GGA-PBEsol run on cubic AlFe2Nb (Fm-3m), on the lattice of NbRu2Al finished: mean distance to the nearest neighbour = 2.652 Å, mean distance from the Fe site to its 8 nearest neighbours = 2.652 Å
WC run on hexagonal IrRu (P-6m2), on the lattice of LiIr finished: density of states within about 0.2 eV of the Fermi level = 0.875 states/eV per atom
PET-OMAD-S (machine-learned potential) run on Al2PN (P-4m2) finished: bulk modulus = 123 GPa
GGA-PBEsol run on B2 RuSc finished: formation energy = -0.5 eV per atom [measured: formation enthalpy = -89 kJ/mol (give or take 0.023, by direct synthesis calorimetry)]
vdW-DF run on cubic BLuRh3 (Pm-3m) finished: volume = 15 Å³ per atom [measured: volume = 13.99 Å³/atom (diffraction)]
GGA-PBEsol run on tetragonal GeSi4Sn (I-4m2) finished: formation energy = 0.1 eV per atom
LDA run on AgPt (P-3m1), on the lattice of AgAl (remark: doubtful) finished: mean Fermi velocity = 3.760 10⁵ m/s
GGA-PBEsol run on trigonal BGaNP (P3m1), +3.6% biaxial strain in the (0001) plane finished: lattice constant a = 3.294 Å, lattice constant c = 5.311 Å, density = 4.177 g/cm³, mean distance to the nearest neighbour = 1.801 Å, shortest distance from B to its first shell of neighbours = 1.577 Å, longest distance from B to its first shell of neighbours = 1.577 Å
optB88-vdW run on tetragonal AlBN2 (P-4m2), -2% biaxial strain in the (110) plane finished: volume = 8 Å³ per atom
GGA-PBEsol run on O1-lithium titanium disulfide finished: resistivity times mean free path, ρλ (in the basal plane) = 10.43 10⁻¹⁶ Ω m², resistivity times mean free path, ρλ (along c) = 50.05 10⁻¹⁶ Ω m²
WC run on antiperovskite NSbSr3 (Pm-3m), on the lattice of Sr3NBi finished: computed smallest direct gap = 0.190 eV [measured: unstrained NSbSr3 (Pm-3m): band gap = 1.15 eV (powder, diffuse reflectance)]
GGA-PBEsol run on rhombohedral AsBa2Cl (R-3m) finished: mean electron effective mass = 0.43 electron masses
GGA-PBEsol run on cubic rhenium(VI) oxide (Pm-3m) finished: lattice constant a = 3.747 Å, density = 7.394 g/cm³, mean distance to the nearest neighbour = 1.873 Å, shortest distance from Re to its first shell of neighbours = 1.873 Å, longest distance from Re to its first shell of neighbours = 1.873 Å [measured: a = 3.734 Å (simple cubic), density = 7.4 g/cm³]
GGA-PBE run on orthorhombic CuIrMo2 (Pmm2) finished: formation energy = -0.1 eV per atom
revPBE run on w-boron nitride, +2.25% shear strain between [11-20] and [0001] finished: computed smallest direct gap = 8.284 eV [measured: BN (hexagonal layered, P63/mmc): smallest direct gap = 6.36 eV (film, 300 K, photocurrent excitation spectroscopy)]
LDA+SOC run on tetragonal AuCuSc2 (P4/mmm) finished: density of states within about 0.4 eV of the Fermi level = 0.826 states/eV per atom